DFT results

When Ga<sub>4</sub>Al<sub>3</sub>Sb<sub>7</sub> (R3m) is calculated with HISS, the calculated band gap is 1.43 eV.
We ran HSE06 on Sc<sub>4</sub>Au<sub>3</sub>Al (R-3m) (at 3 GPa) and found that its lowest optical phonon at the zone centre (negative if imaginary) is 33.76 cm⁻¹.
We ran HSE06+D3 on Mo2WSe6 (Cm) (at 0.5 GPa) and found that its lattice constant a is 5.648 Å, its lattice constant b is 9.782 Å, its lattice constant c is 6.740 Å, its density is 7.890 g/cm³, its mean distance to the nearest neighbour is 2.506 Å and its shortest distance from Se to its first shell of neighbours is 2.506 Å.
When 27R-silicon carbide (+1.5% uniaxial deformation along [1-100]) is calculated with MEAM (force field), the lowest optical phonon at the zone centre (negative if imaginary) is 78.67 cm⁻¹.
When CdSe (cadmium selenide) (Fm-3m) is calculated with PBEsol, the volume is 22.4 Å³/atom. As measured, CdSe (P63mc) has a volume of 28.05 Å³/atom (diffraction).
We ran SG4 on TaP (I41md) (-0.8% uniaxial strain along [110]) and found that its lowest optical phonon at the zone centre (negative if imaginary) is 145.5 cm⁻¹.
When Mg<sub>2</sub>Ag<sub>2</sub>Ga<sub>2</sub>SeS<sub>5</sub> (P1) is calculated with HSE06, the density is 3.916 g/cm³, the mean distance to the nearest neighbour is 2.354 Å, the lattice constant a is 6.922 Å, the lattice constant b is 6.931 Å, the lattice constant c is 7.014 Å and the mean distance from Se to its 4 nearest neighbours is 2.555 Å.
We ran PBEsol on H4 K1 Pt2 Rb3 (No. 115) (ε_[100] = -0.8%, uniaxial) and found that its energy relative to the unstrained cell is 0.146 meV/atom and its uniaxial stress, positive in tension is -0.231 GPa.